Calculated properties

Crystal; Symmetry; System; Theory; Remark; Result; observed
MnFeAl2F10 (manganese iron aluminum fluoride); C2/m; -; r2SCAN+rVV10; -; maximum atom-resolved spin moment 4.142 Bohr magnetons; -
ThCr2B6 (thorium chromium boride); Immm; F replacing B (site 2 of 2), with 16.7% fluorine; r2SCAN meta-GGA; doubtful: differences from other cells or methods may come from unequal k-meshes, smearings or other settings; maximum atom-resolved spin moment 1.170 Bohr magnetons; -
rhombohedral chromium(III) bromide; -; -; LAK; -; maximum atom-resolved spin moment 3.031 Bohr magnetons; ordered moment 2.83 μB (rhombohedral BiI3 type, for Cr, polarized neutron diffraction)
V2F3Br3; -; ultrathin sheet; WC; -; maximum atom-resolved spin moment 1.989 Bohr magnetons; -
chromium silicon telluride; R-3; ultrathin sheet, number of layers: 3; rVV10; -; maximum atom-resolved spin moment 3.004 Bohr magnetons; -
Cr2SOBr2; -; ultrathin sheet; DFT (PBEsol); -; "maximum atom-resolved spin moment 2.803 Bohr magnetons; alloy formation energy referenced to the corresponding CrSBr and CrOBr sheets 180.8 meV atom⁻¹"; -
CuCrS2; R3m; -; LDA+U; -; maximum atom-resolved spin moment 3.099 Bohr magnetons; ordered moment 2.37 μB (for Cr, by neutron diffraction)
Ta3NbCr2N6 (tantalum niobium chromium nitride); P3; -; DFT (PBE); doubtful; maximum atom-resolved spin moment 1.708 Bohr magnetons; -
FeNiHf2O6 (iron nickel hafnium oxide); R3; -; r2SCAN meta-GGA; -; maximum atom-resolved spin moment 3.711 Bohr magnetons; -
Na2ReI6 (sodium rhenium iodide); -; ultrathin sheet; DFT (PBEsol); -; maximum atom-resolved spin moment 2.126 Bohr magnetons; -
VMoO5; P4/n; sheet, 1 layer; r2SCAN+rVV10; -; maximum atom-resolved spin moment 0.628 Bohr magnetons; -
tetragonal scheelite BVO; I41/a; Cl replacing O, with 6.25% chlorine; PBE0; doubtful: differences from other cells or methods may come from unequal k-meshes, smearings or other settings; maximum atom-resolved spin moment 0.708 Bohr magnetons; -
GaAl3O6 (gallium aluminum oxide); R3; Zr replacing Al (site 3 of 3), sublattice concentration 1/12; DFT-LDA; doubtful; maximum atom-resolved spin moment 0.501 Bohr magnetons; -
GaAlP2 (gallium aluminum phosphide); R3m; neutral P vacancy (next to 1 Al and 3 Ga), 28-atom supercell; DFT (PBE); -; maximum atom-resolved spin moment 0.186 Bohr magnetons; -
CsRbLiInCl6; F-43m; Ge substituting for In, 1 in 4; DFT (PBEsol); -; maximum atom-resolved spin moment 0.271 Bohr magnetons; -
Sc9Al6CN14; C2/m; -; r2SCANh; doubtful; maximum atom-resolved spin moment 0.160 Bohr magnetons; -
ZrTiVN3 (zirconium titanium vanadium nitride); P3m1; neutral N vacancy (next to 3 Ti and 3 V), 24-atom supercell; DFT (PBE); doubtful; maximum atom-resolved spin moment 0.808 Bohr magnetons; -
CoZnSiO4; Imma; -; DFT (PBEsol); -; maximum atom-resolved spin moment 2.487 Bohr magnetons; -
FePd3 intermetallic; Pmmm; (1 1 0)-oriented surface, film thickness 4.5 Å; DFT (PBE); doubtful: differences from other cells or methods may come from unequal k-meshes, smearings or other settings; maximum atom-resolved spin moment 3.259 Bohr magnetons; -
copper(II) sulfate; Cmcm; -; DFT (PBEsol); -; maximum atom-resolved spin moment 0.651 Bohr magnetons; CuSO4 (Pnma): ordered moment 0.83 μB (for Cu, 4.2 K)
KGdOSe; R3m; (11-20)-oriented surface, film thickness 3.8 Å; DFT (PBE); -; maximum atom-resolved spin moment 6.776 Bohr magnetons; -
GeAsSe; -; In substituting for Ge (site 2 of 2) in a sheet, 1 in 8; r2SCAN+D3(BJ); -; maximum atom-resolved spin moment 0.063 Bohr magnetons; -
stannite-type copper cadmium tin selenide; -; neutral Sn vacancy, 32-atom supercell; DFT (PBE); -; maximum atom-resolved spin moment 0.000 Bohr magnetons; -
A15 V3Ga; Pm-3n; Cd substituting for Ga, 1 in 8; DFT (PBE); -; maximum atom-resolved spin moment 0.000 Bohr magnetons; -